DFT results

Within PBEsol, tetragonal In2AsBi (I-42d, tetragonal) is found to have a formation energy of -0.1 eV/atom.

La3AgN3 (P4/mmm) was studied in vdW-DF-C09, where its density of states within about 0.2 eV of the Fermi level equals 0.318 states/eV per atom.

NaLa2TlS4 (P2/m) was studied in HSE06, where its mean distance from the S site to its 6 nearest neighbours equals 3.039 Å.

Within PBEsol, tetragonal InAl4NSb4 (I-4, tetragonal) (at 1 GPa) is found to have a bulk modulus of 71 GPa.

Within OFR2, Hf3SSe2Te3 (P3m1) is found to have a density of states within about 0.2 eV of the Fermi level of 0.190 states/eV per atom.

tetragonal CrGeO4 (P-421m, tetragonal) was studied in r²SCAN, where its density equals 5.540 g/cm³, its mean distance to the nearest neighbour equals 1.887 Å, its lattice constant a equals 4.402 Å, its lattice constant c equals 5.836 Å and its mean distance from the Cr site to its 6 nearest neighbours equals 1.907 Å.

cubic PdTe (Fm-3m, cubic) (+1.5% biaxial strain in the (001) plane) was studied in r²SCAN (remark: without LO-TO splitting), where its highest zone-center phonon equals 147 cm-1.

orthorhombic Sn2STe (Amm2, orthorhombic) was studied in r2SCAN+rVV10, where its calculated smallest direct gap equals 0.560 eV.

Within LDA, orthorhombic HfMnCoPt (Pmmm, orthorhombic) is found to have a magnetocrystalline anisotropy (positive for an easy axis) of 0.053 meV/atom, a magnetocrystalline anisotropy per volume (positive for an easy axis) of 0.621 MJ/m³, an orbital moment of the most magnetic element of 0.008 μB, a Poisson's ratio (Hill average) of 0.309, a longitudinal speed of sound in a polycrystal of 4.415 km/s and a transverse speed of sound in a polycrystal of 2.321 km/s.

Within PET-OMAD-S (machine-learned potential), LaLi5 (F-43m) is found to have a formation energy of 0.2 eV/atom.

Within MACE-MPA-0 (machine-learned potential), rhombohedral Pd2AuBi4 (R-3m, rhombohedral) (at 3 GPa) is found to have a volume of 25 Å³/atom.

trigonal Dy2O2Se (P-3m1, trigonal) was studied in HSEsol, where its magnetic moment equals 2.0 μB/atom.

monoclinic Cu2SrCaMg2Si2N6 (C2, monoclinic) was studied in HLE17, where its calculated band gap equals 2.2 eV.

15R-SiC was studied in GFN1-xTB (tight binding), where its hole mass (harmonic mean over directions) equals 1.035 m_e. When SiC (6H, P63mc) is measured, the hole mass is 1 m_e (single overall value).

monoclinic C7H3F2N (P21/m, monoclinic) (at 1.5 GPa) was studied in rVV10, where its volume equals 10 Å³/atom. When C7H3F2N (P21/m) at ambient pressure is measured, the volume is 11.80 Å³/atom (172 K, diffraction).

monoclinic CsRbO2 (C2/c, monoclinic) was studied in r²SCAN, where its mean distance from the Rb site to its 4 nearest neighbours equals 2.825 Å.

cubic Zn2Gd (Fd-3m, cubic) was studied in PET-OMat-S (machine-learned potential), where its formation energy equals -0.4 eV/atom.

orthorhombic TiTaMo4 (Cmmm, orthorhombic) was studied in HSE06, where its calculated band gap equals 0.0 eV.

Within r²SCAN, hexagonal Fe6GaGe (P-6m2, hexagonal) is found to have a density of states within about 0.2 eV of the Fermi level of 0.540 states/eV per atom, a spin polarisation near the Fermi level of -27.81 % and a largest spin moment on one atom of 2.623 μB.

LiLa2TaO6 (P21/c) (at 12 GPa) was studied in r2SCAN+D3(BJ)-ATM, where its volume equals 12 Å³/atom.

MoAg (Pmma) (on the lattice of MoPt) was studied in r²SCAN, where its density of states within about 0.2 eV of the Fermi level equals 0.684 states/eV per atom and its mean Fermi velocity equals 4.600 10⁵ m/s.

cubic RuNiPtIn (F-43m, cubic) was studied in MACE-MPA-0 (machine-learned potential), where its elastic constant C11 equals 159.1 GPa, its elastic constant C12 equals 189.8 GPa and its elastic constant C44 equals 98.35 GPa.

Within RPA@r2SCAN, hexagonal SrTiB4 (P6/mmm, hexagonal) is found to have a formation energy of -0.4 eV/atom.

trigonal CaCu2Se2 (P-3m1, trigonal) (on the lattice of CaCu2S2) was studied in HSE06, where its electron effective mass equals 0.18 m_e.